Computed values

Hf1 Mo1 Te4, freestanding sheet, isotropic in-plane strain of +1.6% by GGA-PBEsol -> energy relative to the unstrained structure 4.461 meV/atom, mean in-plane stress (σ_xx + σ_yy)/2 (negative in compression) 1.212 N/m
rhombohedral ordered Cd0.5Zn0.5S [R3m, #160] by Stillinger-Weber (force field) -> energy per atom referenced to the P3m1 structure 0.00 meV/atom
ordered W0.5Mo0.5O3, freestanding sheet, isotropic in-plane strain of +0.8% by GGA-PBEsol (remark: doubtful) -> vacuum work function 8.72 eV
monoclinic ordered Sn0.25Ge0.75S [Pm, #6] by rev-vdW-DF2 -> calculated band gap 0.95 eV [measured: Sn0.25Ge0.75S (Pnma): band gap 1.4 eV (nanostructure, diffuse reflectance)]
cubic Co2 Mo1 [Fd-3m, #227], (001) in-plane biaxial strain of -2.4% by GGA-PBEsol -> magnetic moment per atom 0.32 μB/atom
Ni4PdCuSn2 [R-3m] by revPBE -> heat of formation -0.14 eV/atom
orthorhombic ordered Sn0.5Ge0.5Se [Pmn21, #31] by rev-vdW-DF2 -> length of lattice vector a 4.033 Å, unit-cell edge length b 11.28 Å, c 4.452 Å, mass density 5.727 g/cm3, average nearest-neighbour interatomic distance 2.687 Å, minimum first-shell distance around Sn 2.789 Å
orthorhombic Co2 Ge2 O7 Sr1 [Pmn21, #31] by r²SCAN -> maximum local spin moment 2.620 Bohr magnetons
cubic Na2 O1 [Pn-3m, #224] by r²SCAN -> calculated smallest valence-to-conduction band gap at the same k-point 1.046 eV
MnPO4 [Cmcm] by GGA-PBE -> length of lattice vector a 5.288 Å, unit-cell edge length b 7.804 Å, c 6.516 Å, mass density 3.703 g/cm3, average nearest-neighbour interatomic distance 1.604 Å, minimum first-shell distance around P 1.539 Å [measured: MnPO4 (purpurite, Pnma): density 3.4 g/cm³]
tetragonal Al2 Cu1 Ir1 [P4/mmm, #123] by GGA-PBEsol -> atomic volume 13.1 Å³/atom
trigonal C6 Pb1 Si5 [P31m, #157] by GGA-PBE -> C13 50.62 GPa, C33 473.0 GPa, C44 126.5 GPa, Poisson's ratio (Voigt–Reuss–Hill average) 0.178, polycrystalline longitudinal elastic wave velocity v_l 8.852 km s⁻¹, transverse wave speed c_T in a polycrystalline solid 5.538 km s⁻¹
cubic K2PtI6 by GGA-PBEsol -> heat of formation -0.95 eV/atom
Sc3GaN4 [P4/mmm] by r²SCAN -> wavenumber of the lowest-lying optical phonon at the Brillouin zone centre (negative if imaginary) -75.63 cm^-1
trigonal Ag1 F6 Hg1 V1 [P-31c, #163] by PBE+U -> magnetic moment per atom 0.22 μB/atom
trigonal Mo1 W2 [P-3m1, #164], +3% biaxial (0001) strain at constant perpendicular cell length by GGA-PBEsol (remark: without LO-TO splitting) -> highest Γ-point phonon frequency 199 cm^-1